First-principles data

Ti2WMoSi4 (Pm); PBE; D(E) averaged from about 0.2 eV below to about 0.2 eV above E_F 0.553 states/eV per atom
AlP, 2D sheet; PBEsol; calculated band gap 2.23 eV
hexagonal Co2PI (P-6m2, hexagonal), at 15 GPa; PBE; volumetric change -10.55 %
monoclinic Pb3Pt2S4Se (Cm, monoclinic); PBE; crystal density 8.793 g cm⁻³; average nearest-neighbor distance 2.676 Å; a-axis length 6.394 Å; b 3.697 Å; unit-cell parameter c 19.61 Å; conventional unit cell angle β 96.51 degrees
antifluorite Na2O; PBE; VRH shear modulus G 29.70 GPa; E_VRH 72.91 GPa; c11 101.6 GPa; c12 16.06 GPa; c44 23.19 GPa
wurtzite BP, +3% uniaxial strain along [11-20]; GFN1-xTB (tight binding) (remark: without LO-TO splitting); top zone-centre optical mode 778 cm^-1 [observed: unstrained BP (zinc blende, F-43m): highest zone-centre phonon 794 cm⁻¹ (300 K, Raman scattering)]
monoclinic Li4Mn3ZnO8 (C2/m, monoclinic); r2SCAN; largest local magnetic moment (spin contribution) 3.730 μB
CdSn3O4, 2D sheet, on the lattice of PbSn3O4; HSE06@PBE (remark: doubtful); ionization potential 5.08 eV
cubic KLaHf2O6 (Fm-3m, cubic), at 8 GPa; HSE06; calculated direct band gap 4.727 eV
HfMn (Pm-3m); PBEsol; c44 57.46 GPa; largest local magnetic moment (spin contribution) 0.873 μB; transverse wave speed c_T in a polycrystalline solid 2.365 km s⁻¹; Debye characteristic temperature from elastic data 316.9 K
monoclinic ordered Sn0.1875Si0.3125Ge0.5 (Cm, monoclinic), Cm order with 46% unlike pairs; PBE; formation energy 0.08 eV per atom
baddeleyite-type HfO2; PBE; m_e* 1.30 m_0
tetragonal ScNbO4 (P-4m2, tetragonal); GW (G0W0@PBE); calculated band gap 3.01 eV [observed: ScNbO4 (P2/c): optical gap 4.8 eV (from a fit with excitons, not a Tauc plot, at room temperature, by diffuse reflectance, on a powder)]
tetragonal WO3 (P4/nmm, tetragonal), -3% biaxial strain in the (110) plane; HSE06@PBE; calculated band gap 2.22 eV [observed: unstrained WO3 (P21/c): band gap 2.7 eV (indirect)]
rock-salt GaN; GFN1-xTB (tight binding); longitudinal sound velocity v_l (polycrystalline) 5.611 km s⁻¹; transverse wave speed c_T in a polycrystalline solid 3.208 km s⁻¹; Debye characteristic temperature from elastic data 476.6 K [observed: GaN (P63mc): longitudinal speed of sound 7.8 km/s (from the single-crystal elastic constants), transverse speed of sound 4.444 km/s (single crystal, average of measured single-crystal elastic constants); GaN (wurtzite, P63mc): Debye temperature 600 K]
monoclinic HfTi2TaSi8 (Pm, monoclinic), at 8 GPa; rSCAN; D(E) averaged from about 0.4 eV below to about 0.4 eV above E_F 0.317 states/eV per atom
MoO2, 2D sheet, +1% biaxial strain in its plane; r2SCAN; electron affinity χ 6.01 eV
monoclinic Al5InAsSb5 (Cm, monoclinic); TPSS; m_e* 0.10 m_0
orthorhombic BaPbHf2O6 (Pmm2, orthorhombic); PBEsol+U; m_e* 0.92 m_0
orthorhombic EuNdTbO4 (Pnma, orthorhombic); PBE+U; a-axis length 10.10 Å; b 3.521 Å; unit-cell parameter c 12.24 Å
monoclinic ordered K0.5Na0.5Co2Se2 (C2/m, monoclinic), +1.5% biaxial strain in the (001) plane; PBEsol; net spin moment 0.42 μ_B/atom
hexagonal LiMgPt4 (P-6, hexagonal); MACE-MPA-0 (machine-learned potential); formation energy -0.53 eV per atom
monoclinic Fe4CoNi (Pm, monoclinic), +2.25% shear strain between [100] and [010]; vdW-DF-C09; net spin moment 2.05 μ_B/atom
trigonal ordered CdS0.875Se0.125 (P3m1, trigonal), +4.5% uniaxial strain along [1-100], other dimensions held; Stillinger-Weber (force field); E_strained − E_unstrained 17.39 meV/atom; σ_uniaxial (tensile > 0) 4.789 GPa